We ran DFT-PBEsol on IrAl₃ (space group R-3m) (ε = -2.4% along [1-100], all other strain components zero) (remark: doubtful) and found that its mean Fermi velocity is 6.481 10⁵ m/s.

We ran PBE0 on Ga₂AlP₂N (space group P3m1) ((11-20) in-plane biaxial strain of -1.5%) and found that its theoretical smallest direct gap is 0.575 eV.

We ran DFT-PBE on Ga₅P₃As₂ (space group R3m) (keeping the In₅P₃As₂ lattice) and found that its mean distance to the nearest neighbour is 2.589 Å and its mean distance from the Ga site to its 4 nearest neighbours is 2.620 Å.

When NaRu₃Si₂ (space group P6/mmm) is calculated with PET-OMat-S (machine-learned potential), the elastic constant C44 is 95.20 GPa.

When Mg₃SSe₂ (space group P3m1) is calculated with PET-MAD-S 1.6+D3(BJ) (machine-learned potential) (remark: without LO-TO splitting), the top optical phonon is 374 cm⁻¹.

When Pb8S7Se (space group P2/m) is calculated with DFT-r2SCAN, the shortest distance from S to its first shell of neighbours is 2.978 Å and the longest distance from S to its first shell of neighbours is 3.012 Å.

When Ba2NbTaO6 (space group P4/mmm) is calculated with DFT-PBE, the density is 7.649 g/cm³, the mean distance to the nearest neighbour is 2.216 Å, the lattice constant a is 4.118 Å, the lattice constant c is 8.250 Å and the mean distance from the Nb site to its 6 nearest neighbours is 2.072 Å.

When berndtite (SnS₂) (space group P-3m1) is calculated with PBE+D3(BJ), the theoretical smallest direct gap is 1.722 eV. When SnS2 (P-3m1) is measured, the smallest direct gap is 2.88 eV (optical measurement).

When Sr₂HfSnO₆ (space group P4/mmm) (pressure: 1.5 GPa) is calculated with DFT-PBE, the change in volume is -0.954 %.

We ran rev-vdW-DF2 on Ga₂InB₃P₆ (space group P3m1) and found that its lattice constant a is 3.330 Å, its lattice constant c is 20.91 Å, its density is 3.907 g/cm³ and its mean distance to the nearest neighbour is 2.196 Å.

When Sc₃AlN₄ (space group Pm) is calculated with DFT-r2SCAN, the hole mass (harmonic mean over directions) is 0.423 m_e, the shear modulus (Hill average) is 71.37 GPa, the Young's modulus (Hill average) is 187.6 GPa, the Poisson's ratio (Hill average) is 0.314 and the longitudinal speed of sound in a polycrystal is 8.557 km/s.

We ran PBE+D3(BJ) on Sb₂PAsS₆ (space group Cm) and found that its energy of formation is -0.26 eV per atom.

We ran DFT-PBE on RuCoRh (space group I4mm) (keeping the RuCoNi lattice) (remark: doubtful) and found that its net moment is 0.08 μB per atom.

When Re₆Pb₂MnO₁₈ (space group R-3m) is calculated with PBE+U, the net moment is 0.28 μB per atom.

We ran DFT-PBEsol on MgZn₃O₄ (space group P3m1) and found that its lattice constant a is 3.246 Å, its lattice constant c is 10.35 Å, its density is 5.001 g/cm³ and its mean distance to the nearest neighbour is 1.970 Å.

We ran MACE-MPA-0 (machine-learned potential) on Sc₄GaN₅ (space group R-3m) and found that its bulk modulus is 200 GPa.

We ran HSE06@PBE on NaLiMg₂F₆ (space group Amm2) (biaxially strained by +2% in the (100) plane, cell otherwise fixed) and found that its theoretical band gap is 9.15 eV.

When wurtzite MgO (space group P6₃mc) is calculated with DFT-PBEsol, the static permittivity is 6.0. Experimentally, MgO (phase not stated) has a static permittivity of 9.65 (298 K, 10^2 to 10^8 Hz).

We ran MACE-MPA-0 (machine-learned potential) on Mg3Zn2O5 (space group C2/m) and found that its volume is 9.9 Å³ per atom.

When a 2D form of Mo₂SeTe₃ (uniaxially strained in-plane by +0.5%, normal to a shortest lattice vector) is calculated with DFT-HSE06 (remark: doubtful), the ionization potential is 5.16 eV.

When delta-MoN (space group P6₃mc) ((0001) in-plane biaxial strain of +2.4%) is calculated with DFT-PBEsol, the density of states within about 0.4 eV of the Fermi level is 0.398 states/eV per atom.

When SnC (space group P6₃mc) is calculated with RPBE, the volume is 16.8 Å³ per atom.

When Zr₄Hf₃N₇ (space group C2/m) is calculated with DFT-PBEsol, the density of states within about 0.4 eV of the Fermi level is 0.296 states/eV per atom.

When Li₃Te₄TaO₁₂ (space group P1) ((001) in-plane biaxial strain of -1.5%) is calculated with DFT-PBE, the longest distance from Li to its first shell of neighbours is 2.072 Å and the strain normal to the (001) plane is 0.982 %.

We ran DFT-PBEsol on Cu₃Ge (space group Pm-3m) and found that its volume is 12.3 Å³ per atom.

We ran DFT-PBEsol on FeIrPd₂ (space group Fm-3m) and found that its density of states within about 0.2 eV of the Fermi level is 1.441 states/eV per atom, its mean Fermi velocity is 2.403 10⁵ m/s, its spin polarisation near the Fermi level is -0.47 % and its largest spin moment on one atom is 3.018 μB.

When Li₂Si (space group R-3m) (uniaxial strain ε = -3% along [0001]) is calculated with DFT-PBEsol, the density of states within about 0.2 eV of the Fermi level is 0.194 states/eV per atom, the energy relative to the unstrained cell is 4.867 meV/atom and the uniaxial stress, positive in tension is -3.272 GPa.

We ran PET-OMAD-S (machine-learned potential) on Li2AgBi (space group P4/mmm) (P4/mmm order with 67% unlike pairs) and found that its volume is 18.7 Å³ per atom. Experiment gives Li2AgBi (F-43m) a volume of 19.10 Å³/atom (diffraction).

We ran DFT-PBEsol on MnAlF₅ (space group Cmcm) (FM) and found that its net moment is 0.71 μB per atom.

When InAlO₃ (space group R-3c) is calculated with RPBE, the theoretical band gap is 2.28 eV.

We ran DFT (LDA) on Sc₂Se₂Te (space group I-4m2) (remark: doubtful: the cell is unstable against strain in DFT) and found that its elastic constant C11 is 82.31 GPa, its elastic constant C12 is 42.20 GPa, its elastic constant C13 is 47.00 GPa, its elastic constant C33 is 127.7 GPa and its elastic constant C44 is -9.93 GPa.

We ran DFT-PBE on HfS₂ (space group P4₂/nmc) and found that its theoretical band gap is 0.68 eV. Experimentally, HfS2 (P-3m1) has a band gap of 1.96 eV.